[PBE] Al1 Pt2 Ta1 (P4/mmm, tetragonal): electronic density of states near the Fermi level (within about 0.2 eV) = 0.648 states/eV per atom, average electron speed at the Fermi level = 4.581 10⁵ m/s
[PBEsol] AlB2-type ScB₂, +1.6% biaxial strain in the (10-10) plane: electronic density of states near the Fermi level (within about 0.2 eV) = 0.316 states/eV per atom, average electron speed at the Fermi level = 5.983 10⁵ m/s, ħω_p (directional average) = 5.595 eV, direction-averaged resistivity scaling figure of merit (ρ_0λ) = 9.771 10⁻¹⁶ Ω m², ΔE vs. the undeformed cell = 7.734 meV atom⁻¹, mean biaxial stress (tension positive) = 7.625 GPa
[PBEsol] AlCu (R-3m): C13 = 70.31 GPa, C33 = 271.6 GPa, C44 = 51.78 GPa, polycrystalline Poisson's ratio ν (Hill average) = 0.331, v_L (polycrystal) = 5.656 km s⁻¹, S-wave velocity of the polycrystalline material = 2.843 km s⁻¹
[PET-MAD-S 1.6 (machine-learned potential)] Ta2VN3 (P-6m2) (remark: without LO-TO splitting): highest phonon wavenumber at q = 0 (without LO–TO splitting) = 838 cm^-1
[PET-OMat-S (machine-learned potential)] C2 Hf1 Si1 (P3m1, trigonal): C44 = 33.17 GPa, polycrystalline Poisson's ratio ν (Hill average) = 0.347, v_L (polycrystal) = 5.619 km s⁻¹, S-wave velocity of the polycrystalline material = 2.717 km s⁻¹, θ_D^el = 383.4 K
[PBEsol] Ca1 P2 Pd2 (I4/mmm, tetragonal): computed energy band gap = 0.00 eV [experiment: band gap 0 eV (ThCr2Si2 type, a metal, no gap)]
[rSCAN] ordered Rb₀.₂₅K₀.₇₅F (Pm-3m, cubic): formation energy from the elements = -2.88 eV per atom
[LDA] In2 Na1 (Fd-3m, cubic): electronic density of states near the Fermi level (within about 0.2 eV) = 0.462 states/eV per atom
[LAK] pyrite-type MgSe2 (Pa-3): computed energy band gap = 2.42 eV
[PBEsol] Sr (Im-3m): atomic volume = 51.0 Å^3/atom [experiment: Sr (Fm-3m): volume 56.32 Å³/atom (diffraction)]
[SCAN] CsCl-type PdCa (Pm-3m) (remark: doubtful): average electron speed at the Fermi level = 5.031 10⁵ m/s
[PET-MAD-S 1.6 (machine-learned potential)] AlB2-type TiB2 (P6/mmm), +2.4% uniaxial strain along [1-100], other dimensions held (remark: without LO-TO splitting): highest phonon wavenumber at q = 0 (without LO–TO splitting) = 796 cm^-1